Computed values

Formula; Space group; Case; measured; Functional; Remark; Result
intermetallic Fe₃Co₃Ni₄; #156; -; -; MACE-MPA-0 (machine-learned potential); -; "elastic stiffness constant C44 55.56 GPa; ν (Hill average) 0.326; polycrystalline longitudinal sound velocity 5.635 km s⁻¹; transverse elastic wave velocity in the polycrystal 2.865 km s⁻¹; Debye temperature from elastic wave velocities 426.0 K"
Co2Al3; P-3m1; -2% biaxial strain in the (11-20) plane; -; DFT-r2SCAN; -; "lattice constant a 3.941 angstrom; c-axis length 4.737 angstrom; volumetric mass density 5.098 g/cm3; mean nearest-neighbour distance 2.359 angstrom; minimum first-shell distance around Co 2.359 angstrom; longest Co–neighbour distance in the first coordination sphere 2.684 angstrom"
AlIn₃NP₃; #156; -; -; GFN1-xTB (tight binding); -; compression modulus 68 GPa
cubic perovskite YbKF₃; -; -; -; DFT-PBEsol; doubtful; directionally averaged hole effective mass (harmonic mean) 1.169 mₑ
intermetallic Mn₂Fe₃Zn₄; #164; at 12 GPa; -; DFT-r2SCAN; -; mean atomic volume 11.9 Å³/atom
intermetallic FeCo₂Ni; #119; +0.8% biaxial strain in the (001) plane; -; DFT (LDA); -; calculated Eg 0.00 eV
Ge₄SiC₅; #8; +1.5% uniaxial strain along [010], other dimensions held; -; DFT-r2SCAN; doubtful; average DOS within approximately ±0.2 eV of the Fermi level 0.078 states/eV per atom
Hf5RhRu4; P4/mmm; -; -; r2SCAN-L; -; average DOS within approximately ±0.2 eV of the Fermi level 0.352 states/eV per atom
PbGeSeO₆; #149; -0.75% uniaxial strain along [0001]; -; DFT-PBEsol; -; "E_strain 0.272 meV per atom; uniaxial stress (tension positive) -0.898 GPa"
PdCu2Li2; R-3m; -; -; DFT-PBEsol; -; average DOS within approximately ±0.2 eV of the Fermi level 0.264 states/eV per atom
Zn₄CdS₂Se₃; #160; +2.4% biaxial strain in the (0001) plane; -; DFT-HSE06; -; strain perpendicular to the (0001) plane -1.663 %
bismuth molybdenum nitride (BiMoN₃); #40; -2% uniaxial strain along [100]; -; DFT-HSE06; -; "longest N–neighbour distance in the first coordination sphere 2.101 angstrom; average strain perpendicular to the loading direction 0.896 %"
barium lanthanum manganese sulfide (BaLaMn₂S₅); #123; +1.5% biaxial strain in the (001) plane; -; HSE12s; -; magnetic moment 1.00 μ_B/atom
Ge3Bi2Te6; R3m; -; volume 28.37 Å³/atom (diffraction); rVV10; -; mean atomic volume 32.4 Å³/atom
zinc-blende BP; -; -; density 2.89 g/cm³, a = 4.538 Å (sphalerite, 298 K, low-temperature form); DFT-r2SCAN; -; "volumetric mass density 2.982 g/cm3; mean nearest-neighbour distance 1.962 angstrom; lattice constant a 4.532 angstrom; average distance from the P site to its 4 nearest neighbors 1.962 angstrom"
iron cobalt germanide (FeCo₃Ge); #63; at 4 GPa; -; r2SCAN+rVV10; -; "average DOS within approximately ±0.2 eV of the Fermi level 0.530 states/eV per atom; spin polarization near the Fermi level -37.56 %; maximum local spin moment 3.014 μB"
C4H6; C2/m; -; -; r2SCAN+rVV10; doubtful; directionally averaged hole effective mass (harmonic mean) 1.319 mₑ
PbSn2HgS4; P2/m; -; -; PET-OMAD-S (machine-learned potential); -; lowest q = 0 optical phonon frequency ν_opt (minus sign if imaginary) 38.36 cm-1
Sn₂Cs₄Cl₄IBr₃; #38; -; -; rSCAN; -; "directionally averaged hole effective mass (harmonic mean) 0.250 mₑ; median energy of optical excitations 6.288 eV"
AgCdAsS4; I-4; -; -; DFT-PBEsol; -; Debye temperature from elastic wave velocities 194.3 K
Y2HfO5; Cmcm; -; -; DFT-PBEsol; -; effective mass of electrons 0.51 mₑ
barium strontium bismuth oxide (BaSr₂Bi₂O₆); #139; -; -; MACE-MPA-0+D3(BJ) (machine-learned potential); -; lowest q = 0 optical phonon frequency ν_opt (minus sign if imaginary) -80.99 cm-1
NaLiRaSnSe4; I-4; -2.4% biaxial strain in the (001) plane, other dimensions held; -; PET-MAD-S 1.6 (machine-learned potential); -; "E_strain 8.937 meV per atom; mean in-plane normal stress in the tension-positive convention -2.119 GPa"
zirconium titanium sulfide (ZrTi₅S₈); #65; +1.5% uniaxial strain along [001]; -; GFN1-xTB (tight binding); -; average DOS within approximately ±0.4 eV of the Fermi level 2.969 states/eV per atom